DFT results

| compound | symmetry | system | functional | remark | result | lab value |
|---|---|---|---|---|---|---|
| CS2 | No. 64 | - | CAM-B3LYP | - | calculated minimum vertical band gap 7.064 eV; median energy of optical transitions 8.491 eV | - |
| C15H10O2 | No. 2 | - | DD-r²SCANH | - | calculated minimum vertical band gap 3.508 eV | - |
| Pb2HfZrO6 | Fm-3m | on the lattice of Pb2HfTiO6 | rSCAN | - | calculated minimum vertical band gap 2.928 eV | - |
| ordered Rb2Te0.5S0.5Se2 | No. 8 | ε_biax = +2.4% in the (100) plane, all other strains zero | DD-RSH-CAM | - | calculated minimum vertical band gap 2.417 eV | - |
| Al2TeSe | P-6m2 | on the lattice of Ga2TeSe | HSEsol | - | calculated minimum vertical band gap 1.699 eV | - |
| LaInCdTeSe2 | Pm | on the lattice of LaInZnTeSe2 | DFT (r2SCAN) | - | calculated minimum vertical band gap 1.530 eV | - |
| In2AgLiSe4 | No. 82 | - | TASK | - | calculated minimum vertical band gap 2.034 eV | - |
| Pb2I3Br | P-3m1 | - | hybrid DFT (HSE06) | - | calculated minimum vertical band gap 2.621 eV; hole effective mass (harmonic mean over directions) 0.685 m_0 | - |
| CoZnKH6 | No. 149 | at 5 GPa | SCAN0 | - | calculated minimum vertical band gap 5.537 eV | - |
| moganite (SiO2) | - | +1.5% axial strain in the [100] direction | DFT-LDA | - | calculated minimum vertical band gap 5.953 eV | unstrained SiO2 (P42/mnm): optical gap 8.75 eV (single crystal, 290 K, optical absorption threshold) |
| thortveitite-type In2Si2O7 | - | ε_biax = -4.5% in the (010) plane, all other strains zero | DD-RSH-CAM | - | calculated minimum vertical band gap 7.366 eV | - |
| C2Cl16Si6 | No. 2 | at 3 GPa | revPBE0 | - | calculated minimum vertical band gap 6.674 eV | - |
| ordered Cs0.25K0.75Cl2F | No. 139 | - | vdW-DF2 | - | calculated minimum vertical band gap 2.661 eV | - |
| Ga2NP | Pmma | - | HSE06+D3(BJ) | doubtful: the cells may differ in a second way, such as a distortion that only some of them made, so their differences needn't come from the stated change | calculated minimum vertical band gap 0.380 eV | - |
| TlCs3F4 | No. 160 | - | SCAN | - | calculated minimum vertical band gap 4.965 eV | - |
| GaSrBO4 | No. 62 | - | GW (G0W0 from r²SCAN) | - | calculated minimum vertical band gap 5.921 eV | - |